r²SCAN+SOC predicts that a (10-10)-oriented surface of Ag2 Mg6 Pt1 (P-3m1) (d_slab = 12.2 Å) (remark: doubtful) has a near-Fermi-level density of states (DOS, window half-width ≈ 0.2 eV) of 0.301 states/eV per atom. BEEF-vdW predicts that a (111)-oriented surface of vacancy-ordered double perovskite Rb2ZrCl6 (Fm-3m) (d_slab = 17.5 Å) has a conduction band minimum below the vacuum level of 3.49 eV. PET-OMAD-S (machine-learned potential) predicts that Sr4CdInSnSi (Cm) has a shear modulus (VRH average) of 19.09 GPa, an isotropic Young's modulus in the Voigt–Reuss–Hill (VRH) scheme of 47.64 GPa, an ω_max(Γ) of the simulation cell of 229.6 1/cm, a mixing energy relative to Sr4CdInSi2 and Sr4CdInSn2 in the Pmm2 structure of 7.017 meV atom⁻¹, a Poisson's ratio (Voigt–Reuss–Hill average) of 0.248 and an isotropic aggregate V_P of 3.498 km/s. HSE gives a (10-10)-oriented surface of N3 Sc2 Zr1 (P-3m1) (d_slab = 13.8 Å) a theoretical VBM–CBM gap of 0.00 eV. HLE16 gives the (11-20) surface of RbLiRhF6 (P312) (10.5 Å film) a largest single-site spin moment (m_max) of 0.728 Bohr magnetons. HISS gives the (110) surface of Y5PdIn4 (P4/mmm) (9.9 Å film) (remark: doubtful: it includes the strain energy of another functional's geometry) a specific surface energy of 0.95 J/m2. r²SCAN gives the neutral V_Sn defect (site 1 of 5) in Ge4 Si1 Sn5 (Cm) (periodic cell with 30 atoms) an average outward displacement of the defect's nearest neighbors of -0.411 Å and a maximum atomic displacement in the host lattice of 0.626 Å. r²SCAN+D3(BJ) gives a (110)-oriented surface of Al2 P1 Sb1 (I-42d) (d_slab = 4.1 Å) a VBM depth below vacuum of 5.79 eV. HSEsol predicts that the P_O defect (3-fold site) in orthorhombic CuGeO3 (1/24 substitution) (remark: not the ground state; doubtful) has a theoretical maximum bandgap in the neighbourhood of the Fermi energy of 1.205 eV, a theoretical HOMO-LUMO gap of 1.205 eV and a total spin moment per cell of 5 Bohr magnetons. Measurements on undoped CuGeO3 (Pmma) find an optical gap of 3.5 eV (roughly, at an unstated temperature, from the absorption edge). HSE gives the Si_Al defect in Al1 F5 Mn1 (Cmcm) (1/6 substitution) (remark: doubtful: it includes the strain energy of another functional's geometry) a substitution energy of 5.65 eV. r²SCAN gives the La_Ba defect (10-fold site) in Al5 Ba4 (P6_3/mmc) (1/16 substitution) a lattice constant a of 6.070 Å, a cell parameter along the c axis of 17.87 Å, an avg. dopant–NN distance (10 neighbors) of 3.502 Å and a relative change in mean atomic volume of -1.427 %. GGA-PBEsol predicts that a neutral Ta vacancy (site 4 of 5) in Ta5VCN5 (P3m1) (48-atom cell) has a near-Fermi-level density of states (DOS, window half-width ≈ 0.4 eV) of 0.265 states/eV per atom. GGA-PBEsol predicts that Au6 Ba2 Sr1 (P6/mmm) has a lowest zone-centre optic mode frequency (negative when imaginary) of 27.88 1/cm. HSE gives Ti3MoAl2 (P-3m1) (remark: doubtful: it includes the strain energy of another functional's geometry) a ΔH_f of -0.44 eV atom⁻¹. LDA predicts that the Nb_Zr defect (6-fold site) in C4 Sc2 Zr3 (C2/m) (1/9 substitution) has a near-Fermi-level density of states (DOS, window half-width ≈ 0.4 eV) of 0.383 states/eV per atom. GGA-PBEsol predicts that Ag2 Cl4 Cu1 Li1 (I-42m) has a reflectivity at 589 nm of 12.28 %, a refractive index at a wavelength of 589 nm of 2.064, an extinction coefficient k at 589 nm of 0.153, a refractive index at a wavelength of 193 nm of 2.230 and an extinction coefficient k at 193 nm of 0.694.